Calculations on an In_Cd center (site 1 of 2) in ordered Mg0.25Cd0.75Te [I-42m] (1 in every 12 substituted) with HSE06 hybrid DFT yield a theoretical widest gap in the density of states around EF of 1.148 eV and a maximum site-projected spin moment of 0.203 μ_B. Calculations on a C_N center (site 2 of 2) in Ga7N2P2As3 [P1] (1 in every 4 substituted) with HSE06 hybrid DFT yield a theoretical widest gap in the density of states around EF of 0.771 eV and a theoretical E_LUMO − E_HOMO of 0.000 eV. Calculations on a Se_As center in InAlPAs [I212121] (1 in every 10 substituted) with TASK yield a theoretical widest gap in the density of states around EF of 2.371 eV and a theoretical E_LUMO − E_HOMO of 0.000 eV. With HSE06 hybrid DFT, we obtain for a Pb_Ag center (3-fold site) in Ag3SiF7 [Cm] (1 in every 9 substituted) a theoretical widest gap in the density of states around EF of 2.718 eV and a theoretical E_LUMO − E_HOMO of 0.000 eV. With DD-r²SCANH, we obtain for Sn substituting for Ge (site 2 of 3) in Ca5Ge3O11 [P-1] (1 in 6) a theoretical widest gap in the density of states around EF of 6.540 eV and a theoretical E_LUMO − E_HOMO of 6.540 eV. Calculations on Ag2CdSnS4 [Pmn21] with HSE06 hybrid DFT yield a theoretical widest gap in the density of states around EF of 1.435 eV and a theoretical E_LUMO − E_HOMO of 1.435 eV. With DFT-LDA, we obtain for brownmillerite Ca2Al2O5 a theoretical widest gap in the density of states around EF of 3.615 eV and a theoretical E_LUMO − E_HOMO of 3.615 eV. With HSE06 hybrid DFT, we obtain for a Ta_Cr center in KLiCrO4 [I-4] (1 in every 4 substituted) (remark: doubtful: the cell's symmetry or starting geometry may have kept it from a lower structure) a theoretical widest gap in the density of states around EF of 3.437 eV, a theoretical E_LUMO − E_HOMO of 0.730 eV and a maximum site-projected spin moment of 0.243 μ_B. With DSH, we obtain for a V_F⁰ center in SrY2F8 [P4/mmm] (33-atom supercell) a theoretical widest gap in the density of states around EF of 8.213 eV, a theoretical E_LUMO − E_HOMO of 3.725 eV, a total magnetic moment per cell of 1 μ_B and a maximum site-projected spin moment of 0.053 μ_B. Calculations on a V_Sb⁰ center (site 2 of 3) in InAl3PSb3 [Pmm2] (32-atom supercell) with HSE06 hybrid DFT (remark: doubtful: the cell, or its vacuum, may be too small for this result) yield a theoretical widest gap in the density of states around EF of 0.417 eV and a theoretical E_LUMO − E_HOMO of 0.417 eV. Calculations on an In_Hf center in La2Hf3O9 [I23] (1 in every 6 substituted) with HSE06 hybrid DFT yield a theoretical widest gap in the density of states around EF of 2.400 eV, a theoretical E_LUMO − E_HOMO of 1.823 eV, a total magnetic moment per cell of 1 μ_B and a maximum site-projected spin moment of 0.430 μ_B. Calculations on Se substituting for Si (site 2 of 2) in alpha-SrSiO3 [C2/c] (1 in 6) with HSE06 hybrid DFT yield a theoretical widest gap in the density of states around EF of 3.975 eV and a theoretical E_LUMO − E_HOMO of 3.975 eV. Calculations on a Te_S center in GaS [R-3m] (1 in every 26 substituted) with HSE06+D3(BJ) yield a theoretical widest gap in the density of states around EF of 2.434 eV and a theoretical E_LUMO − E_HOMO of 2.434 eV. As measured, GaS (3-layer polytype, R-3m) has a band gap of 2.55 eV (film, room-temperature photoluminescence). Calculations on Cs2LiCoC6N6 [Fm-3m] with DD-RSH-CAM yield a theoretical widest gap in the density of states around EF of 9.977 eV and a theoretical E_LUMO − E_HOMO of 9.977 eV. With r2SCAN meta-GGA, we obtain for Ir substituting for Ru in SrRu2O6 [P-31m] (1 in 6) (remark: doubtful: the cells may be in different spin or electronic states, so their differences needn't come from the stated change) a theoretical widest gap in the density of states around EF of 0.624 eV. Experiment gives undoped SrRu2O6 (P-31m) a band gap of 0.4 eV (single crystal, 10 K, Ru L3 RIXS). With LMBJ, we obtain for a C_N center (site 2 of 3) in Sc4In3N7 [R3] (1 in every 14 substituted) a theoretical widest gap in the density of states around EF of 2.229 eV and a theoretical E_LUMO − E_HOMO of 0.000 eV.